According to r2SCAN meta-GGA, tetragonal Sr$_2$ScO$_4$ [I4/mmm] has a ΔE$_f$ of -3.00 eV per atom.

According to r2SCAN+rVV10, rock-salt PbSe (+1% biaxial strain in the (110) plane, other dimensions held) has a lowest zone-centre optic mode frequency (negative when imaginary) of 23.83 1/cm.

According to r2SCAN+SOC, orthorhombic HfZr$_2$In$_9$ [Fmmm] has a ΔE$_f$ of -0.29 eV per atom.

According to AK13, HgBiSbF8 [Cm] has a direction-averaged hole mass m$_h$ (harmonic mean) of 2.189 m₀.

According to HISS, MgGeO$_3$ ilmenite has a calculated E$_{gap}$ of 7.17 eV. Experiment gives MgGeO3 (Pbca) an optical gap of 5.68 eV (polycrystal, 295 K, diffuse reflectance).

At the SevenNet-0+D3(BJ) (machine-learned potential) level, triclinic Ba$_4$BiAs$_3$O$_{10}$ [P1] (remark: without LO-TO splitting) shows a top zone-centre optical mode of 683 1/cm.

At the OFR2 level, In2GaAl2N5 [I-4m2] shows a ΔE$_f$ of -0.76 eV per atom.

According to HSE06 hybrid DFT, CoAgInSe3 [Cm] (remark: not the ground state) has a cell volume per atom of 26.3 Å³ per atom.

At the DFT (PBEsol) level, tetragonal ZrCoNiSi$_2$ [I$\bar{4}$m2] shows a cell volume per atom of 13.3 Å³ per atom.

According to GFN1-xTB (tight binding), wurtzite BP (+0.75% biaxial strain in the (11-20) plane) has a lowest zone-centre optic mode frequency (negative when imaginary) of 193.1 1/cm.

At the GLLB-SC level, Zn3SeTe2 [I-4m2] shows a calculated min. direct gap of 1.893 eV.

At the r2SCAN+SOC level, monoclinic InGa$_2$AlN$_2$As$_2$ [Pm] (at 2 GPa) shows a mean density of states in a window of roughly ±0.2 eV centred on E$_F$ of 0.117 states/eV per atom.

At the DFT (PBEsol) level, monoclinic Mg$_2$ZrTiO$_6$ [C2/m] shows a B$_0$ of 191 GPa.

At the DFT (PBEsol) level, YZr3 [P-6m2] shows a Debye temperature from elastic constants of 286.2 K.

At the HSE06 hybrid DFT level, PtIr2Cu3 [P-6m2] (on the lattice of PtNi2Cu3) shows a calculated E$_{gap}$ of 0.00 eV.

According to mBJ, rhombohedral HgCN$_2$ [R$\bar{3}$m] (remark: doubtful) has a direction-averaged hole mass m$_h$ (harmonic mean) of 0.774 m₀.

At the rigid-ion Morse (force field) level, tetragonal Ba$_2$GeO$_4$ [I4/mmm] (+2% uniaxial strain along [001], other dimensions held) shows a lowest zone-centre optic mode frequency (negative when imaginary) of 100.2 1/cm.

At the PBEsol+SOC level, hexagonal CePdBi [P6$_3$/mmc] shows a magnetization M of 0.32 μ_B/atom.

At the DFT (PBEsol) level, L12 PtFe$_3$ shows a magnetization M of 2.04 μ_B/atom. Experiment gives PtFe3 (Pm-3m) a saturation moment per atom of 2.24 μB (Cu3Au type, 0 K, ordered state).

According to DFT (PBEsol), orthorhombic ordered Sn$_{0.5}$Ge$_{0.125}$Si$_{0.375}$ [Pmm2] has a Debye temperature from elastic constants of 281.2 K.

At the r2SCAN meta-GGA level, Ga2Al3P4As [Imm2] (+2.4% biaxial strain in the (010) plane, other dimensions held) shows a lowest zone-centre optic mode frequency (negative when imaginary) of 81.13 1/cm, a mean clamped-ion dielectric constant of 8.483 and a polarization-averaged long-wavelength refractive index of 2.913.

According to optB88-vdW, rhombohedral TlPF$_6$ [R$\bar{3}$m] (+0.8% biaxial strain in the (0001) plane) has a cell volume per atom of 15.1 Å³ per atom. Experimentally, unstrained TlPF6 (Pa-3) has a volume of 15.64 Å³/atom (diffraction).

At the HSEsol level, ZrPtCoZn [I-4m2] shows a calculated E$_{gap}$ of 0.00 eV.

At the r2SCAN meta-GGA level, rhombohedral CaHgCl$_2$ [R$\bar{3}$m] shows a ΔE$_f$ of -1.98 eV per atom.

According to HSE06 hybrid DFT, tetragonal Ca$_4$CuZn [P4/mmm] (remark: doubtful: it includes the strain energy of another functional's geometry) has a ΔE$_f$ of -0.06 eV per atom.

According to HSE06+D3(BJ), ZrS2 [R-3m] has a calculated E$_{gap}$ of 1.46 eV. As measured, ZrS2 (C6, P-3m1) has a band gap of 1.68 eV (indirect).

At the r2SCAN meta-GGA level, hexagonal Ti$_2$RuPtGa$_2$ [P$\bar{6}$m2] shows a basal-plane ρ$_e$-ph at 300 K of 34.35 μΩ-cm, a c-axis electron-phonon resistivity at 300 K of 28.81 μΩ-cm, an electron-phonon coupling strength λ of 0.575 and a mean free path l$_e$ of conduction electrons at 300 K of 3.981 nm.

According to r2SCAN meta-GGA, rhombohedral LuCuO$_2$ [R$\bar{3}$m] (remark: without LO-TO splitting) has a top zone-centre optical mode of 691 1/cm.

At the HSE06 hybrid DFT level, Cs2NaAlBr5F [I4mm] (remark: doubtful: it includes the strain energy of another functional's geometry) shows a ΔE$_f$ of -1.94 eV per atom.

At the SevenNet-0 (machine-learned potential) level, TaNi3Al2 [P4/mmm] (remark: without LO-TO splitting) shows a top zone-centre optical mode of 278 1/cm.

At the r2SCAN+SOC level, trigonal TaCr$_2$SiC$_4$ [P3m1] (at 4.5 GPa) shows a mean density of states in a window of roughly ±0.2 eV centred on E$_F$ of 0.295 states/eV per atom, a maximum spin magnetic moment on a single atom of 2.122 μ_B and a magnitude of the largest atomic orbital magnetic moment of 0.017 μ_B.

At the DFT (PBEsol) level, monoclinic KLaTi$_2$O$_6$ [C2/m] (-1% uniaxial strain along [010]) (remark: without LO-TO splitting) shows a top zone-centre optical mode of 822 1/cm.